Simulation summary

HfZrCN [R3m] (-2.4% (10$\bar{1}$0) biaxial strain) was studied in CHGNet 0.3.0 (machine-learned potential), where its E(ε) − E(0) equals 14.48 meV/atom and its avg. in-plane stress (+ = tension) equals -7.866 GPa.
ScP2S4I [P4/mmm] (at 3 GPa) was studied in PBEsol+SOC, where its mean density of states in a window of roughly ±0.2 eV centred on E$_F$ equals 0.281 states/eV per atom.
InGaAl2P4 [P3m1] (-1.5% biaxial strain in the (0001) plane) was studied in PET-OMat-S (machine-learned potential) (remark: without LO-TO splitting), where its highest-frequency Γ mode without LO–TO splitting equals 440 cm^-1.
Measurements on LaZn (Pm-3m) find a volume of 26.37 Å³/atom (diffraction). CsCl-type LaZn [Pm-3m] was studied in PET-OMAD-S (machine-learned potential), where its cell volume per atom equals 25 Å³ per atom.
wüstite (FeO) (-1% (001) biaxial strain) was studied in DFT (PBEsol) (remark: doubtful), where its mean density of states in a window of roughly ±0.2 eV centred on E$_F$ equals 0.668 states/eV per atom.
Within MACE-MPA-0 (machine-learned potential), TiCo$_6$Si$_2$Ge$_4$ [P$\bar{6}$m2] is found to have a formation energy per atom of -0.4 eV/atom.
WTi3Si2Ge2 [Pm] was studied in r2SCAN meta-GGA, where its shortest center-to-vertex distance in the Ti coordination polyhedron equals 2.643 Å and its longest Ti bond length in the first coordination shell equals 3.055 Å.
Within r2SCAN meta-GGA, LuScSi$_2$O$_7$ [C2] (+1.6% (010) biaxial strain) is found to have a calculated smallest direct gap of 5.492 eV.
Within DFT (PBE), Al2PBr [R-3m] is found to have a cell volume per atom of 21 Å³ per atom.
When PtS2 (P-3m1) is measured, the density is 7.85 g/cm³ (hexagonal, 298 K) and a = 3.543, c = 5.039 Å (diffraction). 1T-PtS2 [P-3m1] was studied in rev-vdW-DF2, where its crystal density equals 7.914 g/cc, its average nearest-neighbor distance equals 2.404 Å, its a equals 3.587 Å, its c lattice constant equals 4.880 Å and its mean bond length between the S site and its 3 nearest neighbours equals 2.404 Å.
KScHf$_2$O$_6$ [Amm2] was studied in MACE-MPA-0 (machine-learned potential), where its cell volume per atom equals 14 Å³ per atom.
GeHfO4 [Cmmm] was studied in HSE06 hybrid DFT, where its calculated smallest direct gap equals 3.127 eV.